First-principles data

* manganese nitride (Mn3N2) in P4/mmm: r2SCAN density of states within about 0.4 eV of the Fermi energy 0.304 states/eV per atom, largest local magnetic moment (spin contribution) 3.543 μ_B [experiment: Mn3N2 (I4/mmm): ordered moment = 3.4 μB (for Mn, 11 K, neutron powder diffraction)]